First-principles data

NiV₂F₁₂ in P-1 by r2SCAN+rVV10 → E_form -2.84 eV per atom
ScAu₈Ag₂ in C2/m by PET-MAD-S 1.6 (machine-learned potential) → G_Hill 25.23 GPa, Young's modulus (Voigt–Reuss–Hill average) 70.20 GPa, Poisson's ratio νH in the Hill approximation 0.391, isotropic aggregate VP 3.011 km s⁻¹, transverse wave speed cT in a polycrystalline solid 1.273 km s⁻¹, θD^el 164.1 K
ordered Hf₀.₈Ti₀.₂S₂ in P-3m1, substitutional Nb impurity at the Ti site (Nb_Ti), sublattice concentration 1/4 by r2SCAN+D3(BJ)-ATM (remark: doubtful) → substitutional energy 1.04 eV
Zn₂Si₂P₃As in C2 by WC → theoretical largest energy gap near the Fermi level 1.147 eV, theoretical E_LUMO − E_HOMO 1.147 eV
LaTi2Ga4 in I4/mmm, (101) surface, 12.7 Å film by GGA-PBEsol → vacuum work function 4.40 eV
Fe2PdNi in I4/mmm, (100) surface, 5.4 Å film by r²SCAN → magnetic moment per atom 1.85 μB per atom
Cu₂Au₂In₅Sn₃ in Fmm2 by r2SCAN+SOC (remark: doubtful: it includes the strain energy of another functional's geometry) → E_form -0.13 eV per atom
HgSb2 in I41/amd, (110) surface, 6.2 Å film by HSE (remark: doubtful) → near-Fermi-level density of states (DOS, window half-width ≈ 0.2 eV) 0.435 states/eV per atom
ZnMoF₆, substitutional Fe impurity at the Mo site (Fe_Mo) in a sheet, sublattice concentration 1/4 by r2SCAN+rVV10 → vacuum work function 6.95 eV
MgScPt in P31m, substitutional Au impurity at the Pt site (Au_Pt) (next to 6 Mg and 3 Sc), sublattice concentration 1/18 by HSE → near-Fermi-level density of states (DOS, window half-width ≈ 0.4 eV) 0.569 states/eV per atom
TaMn2Si in Fm-3m, (110) surface, 6.2 Å film by HSE (remark: doubtful) → vacuum work function 4.57 eV
RbLaSe₂ in R-3m by HSE → a 4.459 angstrom, lattice constant c 23.90 angstrom, density ρ 4.629 g/cm3, avg. NN distance rNN 3.152 angstrom, separation of the closest pair of atoms 3.036 angstrom [measured: a = 4.431, c = 23.71 Å (153 K, diffraction)]